At the DFT (PBEsol) level, CoTa2O6 in P42/mnm shows a lattice parameter a of 4.750 angstrom and a cell parameter along the c axis of 8.996 angstrom. In the lab, CoTa2O6 (P42/mnm) shows a = 4.738, c = 9.176 Å (295 K, neutron powder diffraction).
According to r²SCAN+D4, rock-salt HfC in Fm-3m has a lattice parameter a of 4.633 angstrom. Measurements on it find a = 4.64 Å (powder, X-ray diffraction).
At the MS2 level, CsCl-type LaAg in Pm-3m shows a lattice parameter a of 3.780 angstrom. Measurements on LaAg (Pm-3m) find a = 3.79 Å (CsCl type).
According to optB88-vdW, SbSBr in Pnma has a V/N of 27 Å3/atom. As measured, it has a volume of 26.18 Å³/atom (diffraction).
According to optB86b-vdW, Heusler Pd2ZrIn has a ΔEf of -0.7 eV/atom.
At the vdW-DF-cx level, rhombohedral NiS shows a site-resolved spin magnetic moment of Ni of 0.00 μB. Measurements on NiS (B8 (NiAs type), P63/mmc) find an ordered moment of 1.5 μB (for Ni, at 0 K).
According to r²SCANh, TlPbI3 in Cmcm (at the r2SCAN+rVV10 geometry) has a calculated lowest direct bandgap of 2.96 eV. In experiments on it, the band gap is 2.17 eV (single crystal, UV-vis-IR absorption spectroscopy).
According to DFT (PBEsol), fluorite-type LuH2 has a lattice parameter a of 4.957 angstrom. Measurements on it find a = 5.032 Å (cubic fluorite, powder XRD).
At the rev-vdW-DF2 level, TiOBr in Pmmn shows a site-resolved spin magnetic moment of Ti of 0.00 μB.
At the DFT (PBEsol) level, Na2Ti2Sb2O in I4/mmm shows a longitudinal elastic wave velocity of 4.35 km/s, a transverse sound velocity vt of 2.27 km/s and a Debye temp. of 276 K. In experiments on Na2Ti2Sb2O (I4/mmm), the Debye temperature is 209 K (calorimetric, low-temperature heat capacity fit).
According to r²SCANh, Nb3Br8 in R-3m has a calculated lowest direct bandgap of 1.31 eV. Measurements on it find an optical gap of 0.37 eV (layer-dimerized low-temperature phase, single crystal, FTIR transmission spectroscopy).
At the hybrid DFT (HSE06) level, face-centered cubic Pd shows a lattice parameter a of 3.911 angstrom. Measurements on it find a = 3.891 Å (fcc, powder, 298 K, X-ray diffraction).
According to PBE+D3, AsSeI in P2_1/c has a ΔEf of -0.2 eV/atom.
At the r²SCAN+rVV10 level, Cr5Ge3 in I4/mcm shows a V/N of 14 Å3/atom.
According to optB88-vdW, CaMn2O4 marokite has a site-resolved spin magnetic moment of Mn of 3.02 μB. Experimentally, CaMn2O4 (Pbcm) has an ordered moment of 3.6 μB (orthorhombic, for Mn, 4.2 K).
At the DFT (PBE) level, CaTaO2N in Pmc2_1 shows a lattice parameter a of 7.840 angstrom, a cell length b of 5.599 angstrom and a cell parameter along the c axis of 5.716 angstrom.
According to B3LYP, 1T-SnS2 (remark: it relaxed far from the starting structure) has a ΔEf of -0.3 eV/atom. In experiments on it, the formation enthalpy is -153.5 kJ/mol, or -0.5303 eV/atom (298 K).
According to RPBE, zinc-blende CuF has a lattice parameter a of 4.991 angstrom.
At the optB88-vdW level, Hg3Se2Br2 in C2/m shows a lattice parameter a of 17.748 angstrom, a cell length b of 9.407 angstrom, a cell parameter along the c axis of 10.026 angstrom and a beta of 90.58 degrees. Experiment gives Hg3Se2Br2 (C2/m) a = 17.529, b = 9.408, c = 9.775 Å (on the paper's own axes).
At the vdW-DF3-opt2 level, rock-salt SnTe in Fm-3m shows a calculated bandgap energy of 0.0 eV. In experiments on it, the band gap is 0.3 eV (NaCl type).
According to PET-OMATPES (a learned potential that was trained on r²SCAN), at its own relaxed structure and not DFT's, alpha-Bi2O3 has a V/N of 16 Å3/atom. Experiment gives it a volume of 16.51 Å³/atom (diffraction).
At the RPBE level, γ'-MoC in P63/mmc shows an elastic modulus C33 of 459 GPa, an elastic modulus C44 of 154 GPa and an elastic modulus C66 of 174 GPa.
According to hybrid DFT (HSE06), Ba4Ge3S9Cl2 in P6_3 has a calculated bandgap energy of 3.9 eV. In the lab, it shows a band gap of 2.91 eV (hexagonal).
According to optB86b-vdW, perovskite SmCrO3 has a ΔEf of -3.0 eV/atom.
According to HSEsol, gamma-CuI has a calculated bandgap energy of 2.6 eV. As measured, it has a band gap of 3.0 eV.
According to B3LYP, zinc-blende AlSb has a highest phonon frequency as q → 0 including the nonanalytic term of 329 1/cm and a longitudinal optical phonon frequency at the Γ point of 329 1/cm. When AlSb (F-43m) is measured, the zone-centre LO phonon is 340 cm⁻¹ (300 K).
According to revPBE, Ca4GdO(BO3)3 in Cm has a ΔEf of -2.8 eV/atom.
At the revTPSS level, zinc-blende CdSe in F-43m shows a calculated lowest direct bandgap of 0.74 eV. In the lab, CdSe (F-43m) shows a band gap of 1.7 eV (zincblende, 300 K).
According to r²SCAN+D3, RhSn2 in I4/mcm has a ΔEf of -0.4 eV/atom.
At the B3LYP level, rock-salt TmTe in Fm-3m (4f electrons in the valence) shows a shear modulus (isotropic average) of 24.9 GPa, an orientation-averaged Young's modulus of 60.4 GPa, a ν_iso of 0.213, an elastic modulus C11 of 80.6 GPa, an elastic modulus C12 of 12.3 GPa and an elastic modulus C13 of 12.3 GPa. When it is measured, the C11 is 102 GPa and the C12 is 6 GPa.
At the DFT (PBEsol) level, alpha-Ti3AlC2 shows a lattice parameter a of 3.050 angstrom and a cell parameter along the c axis of 18.502 angstrom. Experiment gives it a = 3.075, c = 18.567 Å (312 MAX phase, hexagonal, 300 K, powder XRD).
According to HSE06+D3, pyrite-type MnTe2 in Pa-3 (remark: D3 may have made this false; in its own antiferromagnetic order) has a total magnetic moment per atom of 0.0 Bohr magnetons per atom.